compound  symmetry  case  theory  remark  highest-frequency Γ mode without LO–TO splitting [1/cm]  measured
Ir3PtGa4  P4/mmm  -  DFT (PBEsol)  without LO-TO splitting  251  -
GeSbS3  R-3, rhombohedral  -  r²SCAN+D3(BJ)  without LO-TO splitting  385  -
HgMnS2  Pmc21, orthorhombic  -  PET-OMat-S (machine-learned potential)  not the ground state; without LO-TO splitting  283  -
Si2Ge3C  Imm2, orthorhombic  -  GFN1-xTB (tight binding)  without LO-TO splitting  497  -
CaMg3  Pm-3m, cubic  at the lattice parameters of Mg3Y  HSEsol  without LO-TO splitting  249  -
BaO  P63mc, hexagonal  -  r²SCAN+D3(BJ)-ATM  without LO-TO splitting  376  BaO (Fm-3m): highest zone-centre phonon 146 cm⁻¹ (infrared TO mode)
SrSiSO6  P312  -  DFT (PBEsol)  without LO-TO splitting  878  -
AlPt4Ti  Cmmm, orthorhombic  (001)-plane biaxial strain: +3%, cell clamped out of plane  hybrid DFT (HSE06)  without LO-TO splitting  344  -
CoMn2  P-3m1, trigonal  -  DFT (r2SCAN)  doubtful; without LO-TO splitting  316  -
Ag4TiMg3  P4/mmm, tetragonal  -  DFT (PBEsol)  without LO-TO splitting  262  -
ordered RbCl0.25Br0.75  Pm-3m, cubic  -1.2% strain applied along the [110] axis  PET-MAD-S 1.6+D3(BJ) (machine-learned potential)  without LO-TO splitting  109  -
tetragonal zircon VBiO4  -  +1.5% strain applied along the [001] axis  DFT (r2SCAN)  without LO-TO splitting  874  unstrained VBiO4 (I41/amd): highest zone-centre phonon 858 cm⁻¹ (Raman)
ScGeSbSe4  R3m, rhombohedral  -  rVV10  without LO-TO splitting  256  -
Al3In2AsP4  R3m, rhombohedral  -  DFT (PBEsol)  without LO-TO splitting  453  -
HgCdMg2S2Se2  Pmm2, orthorhombic  +1.5% (010) biaxial strain  DFT (r2SCAN)  without LO-TO splitting  320  -
PbSn2Ta9  C2/m, monoclinic  -2.4% (100) biaxial strain  DFT (PBEsol)  without LO-TO splitting  213  -
Cu2ZnSnS2Se2  C2  -  DFT (r2SCAN)  without LO-TO splitting  325  -
B1 InP  -  -  vdW-DF-C09  without LO-TO splitting  172  InP (F-43m): highest zone-centre phonon 304 cm⁻¹ (at room temperature, by Raman scattering, on a single crystal)
Ni2Pd2GeSi  P4mm, tetragonal  -  DFT (r2SCAN)  without LO-TO splitting  411  -
Zn3CdSe3Te  Cm, monoclinic  -  DFT (PBEsol)  without LO-TO splitting  202  -
Ga2ZrHf5N2  Amm2, orthorhombic  at the lattice parameters of ZrV5Ga2N2  PET-MAD-S 1.6 (machine-learned potential)  without LO-TO splitting  785  -
SnInSb  P3m1, trigonal  +1.5% strain applied along the [0001] axis  DFT (PBEsol)  without LO-TO splitting  123  -
Ga3InAsSb3  R3m, rhombohedral  -1.5% (0001) biaxial strain  PET-OMat-S (machine-learned potential)  without LO-TO splitting  238  -
Al2InPAs2  P3m1, trigonal  -  DFT (PBEsol)  without LO-TO splitting  413  -
Zr4CN  Cmmm, orthorhombic  -2% (010) biaxial strain  DFT (r2SCAN)  without LO-TO splitting  603  -
rock-salt BaTe  -  +1.5% (001) biaxial strain  DFT (r2SCAN)  without LO-TO splitting  98  -
InCuSiTe4  I-4, tetragonal  -  MACE-MPA-0 (machine-learned potential)  without LO-TO splitting  329  -
Cr5Al4Si  P4/mmm  -  DFT (PBEsol)  without LO-TO splitting  342  -
CrTa3  P4/mmm, tetragonal  -2% (100) biaxial strain  DFT (r2SCAN)  without LO-TO splitting  265  -
AlZnTi  Immm, orthorhombic  -  DFT (PBEsol)  without LO-TO splitting  406  -
AlGaNSb  Pmn21, orthorhombic  -  DFT (r2SCAN)  doubtful: it relaxed to a cell whose proportions differ from the given one's by over 8%; without LO-TO splitting  682  -
AlLa2Si  Pmc21, orthorhombic  -  MACE-MPA-0 (machine-learned potential)  without LO-TO splitting  284  -